Computed values

compound	symmetry	system	experiment	functional	remark	result
Fe2P-type Pt<sub>2</sub>Ge	-	-	-	rev-vdW-DF2	-	formation energy from the elements -0.33 eV atom⁻¹
Ti<sub>2</sub>Ag	I4/mmm, #139	-	a = 2.95 Å (MoSi2 type (C11b))	r2SCAN	-	unit cell dimension a 2.934 Å; c lattice constant 11.911 Å
hexagonal La2O2S	P-3m1	-	volume 19.70 Å³/atom (diffraction)	PBE+D3	-	mean atomic volume 19.5 A^3/atom
V2GeC	P63/mmc	-	-	PBE0	the same as without the splitting, since it is a metal in PBE0	maximum phonon frequency at Γ with the non-analytical term correction 684 cm-1
K<sub>2</sub>Si<sub>4</sub>O<sub>9</sub> (potassium tetrasilicate)	P6<sub>3</sub>/m, #176	-	a = 6.612, c = 9.51 Å (high-pressure phase K2SiSi3O9)	SCAN	-	unit cell dimension a 6.601 Å; c lattice constant 9.519 Å
lanthanum hafnate pyrochlore	-	-	-	rVV10	-	formation energy from the elements -3.77 eV atom⁻¹
full-Heusler Fe<sub>2</sub>VSn	-	-	-	revPBE	in its own antiferromagnetic order	magnetic moment per atom 0.00 μB per atom
1T-titanium disulfide	P-3m1, #164	-	volume 19.14 Å³/atom (diffraction)	r2SCAN+D3	-	mean atomic volume 19.1 A^3/atom
La2Ti2O7	P21	-	band gap 3.8 eV (monoclinic perovskite)	r2SCAN+D4	-	theoretical minimum direct band gap 3.33 eV
orthorhombic antimony trisulfide	-	-	electronic permittivity 7.2 (in the basal plane, 320 K, infrared reflectance)	r2SCAN0	-	ε<sub>inf</sub> 8.31
LaOBr	P4/nmm	-	a = 4.147, c = 7.376 Å (PbFCl type, X-ray diffraction)	vdW-DF-cx	-	unit cell dimension a 4.124 Å; c lattice constant 7.339 Å
wurtzite CdS	P63mc	-	electronic permittivity 5.2 (wurtzite, 298 K)	PBE0	-	ε<sub>inf</sub> 5.05
antifluorite magnesium germanide	Fm-3m, #225	on the r2SCAN structure	smallest direct gap 1.6 eV (fluorite, Γ15 to Γ1 transition, from optical spectra)	PBE0	-	theoretical minimum direct band gap 2.33 eV
orthorhombic cesium lead bromide	-	-	-	vdW-DF-cx	-	formation energy from the elements -1.31 eV atom⁻¹
L12-ordered CoPt<sub>3</sub>	-	-	a = 3.84 Å (L1_2)	r2SCAN	-	unit cell dimension a 3.871 Å
hcp erbium	-	-	C33 85.54 GPa (hexagonal, single crystal, 298 K), C44 27.53 GPa (hcp, 300 K)	vdW-DF3-opt2	-	elastic tensor component C<sub>33</sub> 95.4 GPa; elastic tensor component C<sub>44</sub> 29.3 GPa; elastic tensor component C<sub>66</sub> 29.7 GPa
SmBiW2O9	Pnma	-	-	PBE+U	-	formation energy from the elements -2.46 eV atom⁻¹
Ba2B10O17	P-1	-	volume 10.64 Å³/atom (296 K, diffraction)	revPBE+D3	-	mean atomic volume 11.0 A^3/atom
brown phase BaNd<sub>2</sub>CuO<sub>5</sub>	-	on the r2SCAN+rVV10 structure	-	HSE06	on the structure from r²SCAN+rVV10	ε<sub>inf</sub> 4.45
YNi<sub>2</sub>B<sub>2</sub>C (yttrium nickel borocarbide)	I4/mmm, #139	-	-	PBE+D3	-	mean atomic volume 10.6 A^3/atom
MoF5	C2/m	-	-	BEEF-vdW	-	site-resolved spin magnetic moment of Mo 0.47 Bohr magnetons
chalcopyrite CuGaSe2	I-42d	-	volume 21.76 Å³/atom (293 K, diffraction)	revPBE+D3	-	mean atomic volume 21.4 A^3/atom
beta-ruthenium tetraphosphide	P-1, #2	-	-	PBE	-	formation energy from the elements -0.48 eV atom⁻¹
CrB-type yttrium monosilicide	-	-	formation enthalpy -135 kJ/mol (298 K)	MS2	-	formation energy from the elements -0.83 eV atom⁻¹